First-principles data

formula & space group & case & theory & result & experiment \\
\hline
silver aluminum sulfide & P3m1 & +0.75% uniaxial strain parallel to [0001] & r2SCAN & mean atomic volume 18 Å^3/atom & unstrained AgAlS2 (P3m1): volume = 18.14 Å³/atom (diffraction) \\
cubic titanium carbide & - & (001)-plane biaxial strain: -1.2% & r2SCAN & intrinsic resistivity at 300 K 11 micro-ohm cm & unstrained TiC (Fm-3m): resistivity = 52 μΩ cm \\
Al2InPAs2 & I-4m2 & - & PBEsol & calculated direct band gap 1.167 eV & - \\
Li2O & Fm-3m & - & LDA (VWN) & calculated direct band gap 5.423 eV & - \\
zinc-blende AlAs & F-43m & +1% uniaxial strain along [001] & PBEsol & ν (Hill average) 0.266; speed of sound (longitudinal, polycrystalline) 5.802 km s⁻¹; speed of sound (shear waves, polycrystal) 3.276 km s⁻¹; Θ_D (elastic) 381.6 K & unstrained AlAs (F-43m): longitudinal speed of sound = 5.7 km/s (approximate, derived from GaAs/AlAs superlattice line frequencies with elastic model, along growth axis, Raman folded acoustic phonons); unstrained AlAs (sphalerite, F-43m): Debye temperature = 417 K; unstrained AlAs (zincblende, F-43m): Poisson's ratio = 0.3 \\
antifluorite sodium sulfide & - & - & PBE & ν (Hill average) 0.236; speed of sound (longitudinal, polycrystalline) 5.337 km s⁻¹; speed of sound (shear waves, polycrystal) 3.138 km s⁻¹; Θ_D (elastic) 360.4 K & - \\
NbTaN & P3m1 & - & r2SCAN & formation energy -0.9 eV per atom & - \\
barium trisulfide & P-421m & - & PBEsol & C33 65.72 GPa; C44 29.36 GPa; ν (Hill average) 0.243; speed of sound (longitudinal, polycrystalline) 4.296 km s⁻¹; speed of sound (shear waves, polycrystal) 2.505 km s⁻¹; Θ_D (elastic) 287.6 K & - \\
D022 vanadium trialuminide & I4/mmm & +1.5% uniaxial strain parallel to [110] & r2SCAN & calculated band gap 0.0 eV & - \\
BeZnSe2 & R3m & - & PET-MAD-S 1.6 (machine-learned potential) & mean atomic volume 20 Å^3/atom & - \\
zinc-blende AlP & F-43m & at 1 GPa & PET-MAD-S 1.6 (machine-learned potential) & mean atomic volume 20 Å^3/atom & - \\
AlTiN2 & P4/nmm & - & r2SCAN & mean atomic volume 9 Å^3/atom & - \\